Simulation summary

Calculations on ZnTe with DFT (r2SCAN) yield an aa component of the lattice thermal conductivity tensor at 300 K (BTE with r2SCAN force constants) of 19.07 W m-1 K-1, a κ_L along b at 300 K (r2SCAN, phonon BTE) of 19.07 W m-1 K-1, a r2SCAN BTE lattice thermal conductivity along c at 300 K of 19.07 W m-1 K-1, a thermal-conductivity-weighted median phonon mean free path at 300 K from r2SCAN BTE calculations of 464.3 nm, a direction-averaged phonon thermal conductivity of the isotopically pure crystal at 300 K from the Boltzmann transport equation with r2SCAN of 19.89 W m-1 K-1 and a 4ph scattering rate Γ_4ph normalised by the total rate for heat-carrying modes at 300 K (BTE with r2SCAN force constants) of 23.0 %. As measured, ZnTe (F-43m) has a thermal conductivity of 18 W/(m K) (300 K). With Boltzmann equation in r2SCAN, with Zn's mass set to 200.6, we obtain for Zn2MgTe3 (Cc) (temperature: 300, mass of: Zn, mass: 200.6) an orientation-averaged phonon thermal conductivity at 300 K from the Boltzmann transport equation using r²SCAN and a modified mass for one element of 4.11 W m-1 K-1, a lattice thermal conductivity along the most conductive direction at 300 K (BTE, r2SCAN, atomic mass of one element changed) of 4.43 W m-1 K-1, a r2SCAN BTE phonon thermal conductivity κ_ph in the direction of poorest heat conduction at 300 K, with one element assigned a different mass of 3.79 W m-1 K-1, a lattice thermal conductivity anisotropy κ_max/κ_min at 300 K with one element's mass changed (BTE, r2SCAN) of 1.17, a mean phonon thermal conductivity of the isotopically pure crystal at 300 K from the Boltzmann transport equation in r2SCAN, with the mass of one element altered of 4.20 W m-1 K-1 and a r²SCAN BTE mode-averaged phonon linewidth normalized by frequency at 300 K with mass substitution on one element of 1.43 %.